At the MACE-MPA-0 (machine-learned potential) level, intermetallic Cs3Sr (space group Pm-3m) (remark: without LO-TO splitting) shows a highest zone-center phonon of 57 cm⁻¹.
At the PET-MAD-S 1.6 (machine-learned potential) level, BrIK2 (space group P4/mmm) (remark: without LO-TO splitting) shows a highest zone-center phonon of 140 cm⁻¹.
At the PET-MAD-S 1.6 (machine-learned potential) level, Ge2SiSn (space group P-4m2) (uniaxial [001] strain of +3.6%, laterally clamped) (remark: without LO-TO splitting) shows a highest zone-center phonon of 368 cm⁻¹.
At the GFN1-xTB (tight binding) level, AsB (space group P63/mmc) (uniaxial [11-20] strain of +3%) (remark: without LO-TO splitting) shows a highest zone-center phonon of 828 cm⁻¹. In experiments on unstrained AsB (zinc blende, F-43m), the highest zone-centre phonon is 698 cm⁻¹ (single crystal, 294 K, Raman spectroscopy).
At the CHGNet 0.3.0 (machine-learned potential) level, intermetallic Hf2Ag (space group I4/mmm) ((001) in-plane biaxial strain of +3%, no out-of-plane cell relaxation) (remark: doubtful: it relaxed to a cell whose proportions differ from the given one's by over 8%; without LO-TO splitting) shows a highest zone-center phonon of 104 cm⁻¹.
According to LDA, an atomically thin sheet of zinc oxide ZnO (remark: without LO-TO splitting) has a highest zone-center phonon of 418 cm⁻¹.
According to PET-OMat-S (machine-learned potential), the potassium silver iron hydride K2AgFeH6 (space group P4/mmm) (remark: without LO-TO splitting) has a highest zone-center phonon of 1578 cm⁻¹.
At the SevenNet-0 (machine-learned potential) level, the indium scandium nitride In3ScN4 (space group P3m1) (remark: without LO-TO splitting) shows a highest zone-center phonon of 565 cm⁻¹.
According to PBE+D3, C2GePb (space group P-4m2) (uniaxial [110] strain of -2%) (remark: without LO-TO splitting) has a highest zone-center phonon of 626 cm⁻¹.
At the MACE-MPA-0 (machine-learned potential) level, Cr3O7P (space group R3m) (remark: without LO-TO splitting) shows a highest zone-center phonon of 1032 cm⁻¹.
At the PBEsol level, TaNbP2 (space group Imm2) (+2% biaxial strain in the (100) plane) (remark: without LO-TO splitting) shows a highest zone-center phonon of 386 cm⁻¹.
According to PBE+D3, wurtzite GaSb (remark: without LO-TO splitting) has a highest zone-center phonon of 230 cm⁻¹. When GaSb (zinc blende, F-43m) is measured, the highest zone-centre phonon is 225.6 cm⁻¹ (Raman scattering).
According to PBE, CdZnTe2 (space group P3m1) (-0.8% biaxial strain in the (0001) plane) (remark: without LO-TO splitting) has a highest zone-center phonon of 164 cm⁻¹.
According to PBE, the cadmium zinc selenide CdZnSe2 (space group R3m) (remark: without LO-TO splitting) has a highest zone-center phonon of 199 cm⁻¹.
At the LDA level, AsBInP (space group R3m) (remark: without LO-TO splitting) shows a highest zone-center phonon of 727 cm⁻¹.
According to PBE, intermetallic W2IrCu (space group Pmm2) (remark: without LO-TO splitting) has a highest zone-center phonon of 223 cm⁻¹.
At the CHGNet 0.3.0 (machine-learned potential) level, KBiZr2O6 (space group P4/mmm) (remark: without LO-TO splitting) shows a highest zone-center phonon of 715 cm⁻¹.
According to PBEsol, perovskite-type RbNbO3 (space group Amm2) (-4.5% biaxial strain in the (001) plane, other dimensions held) (remark: without LO-TO splitting) has a highest zone-center phonon of 633 cm⁻¹.
According to SevenNet-l3i5 (machine-learned potential), GeO8Zr3 (space group Pmmm) (remark: without LO-TO splitting) has a highest zone-center phonon of 665 cm⁻¹.
According to r²SCAN, tetragonal HfO2 (uniaxial [100] strain of +1.6%, laterally clamped) (remark: without LO-TO splitting) has a highest zone-center phonon of 661 cm⁻¹. When unstrained HfO2 (P21/c) is measured, the highest zone-centre phonon is 773 cm⁻¹ (Raman scattering).
According to PET-MAD-S 1.6 (machine-learned potential), Y2PCl2F (space group Pmmm) (remark: without LO-TO splitting) has a highest zone-center phonon of 407 cm⁻¹.
At the SevenNet-l3i5 (machine-learned potential) level, intermetallic Ti3WCo8 (space group R3m) (remark: without LO-TO splitting) shows a highest zone-center phonon of 369 cm⁻¹.
According to PET-OMat-S (machine-learned potential), the platinum cobalt silicide Pt3CoSi4 (space group Pm) (remark: without LO-TO splitting) has a highest zone-center phonon of 442 cm⁻¹.
According to PBE, an atomically thin sheet of tin iodide SnI2 (remark: without LO-TO splitting) has a highest zone-center phonon of 139 cm⁻¹.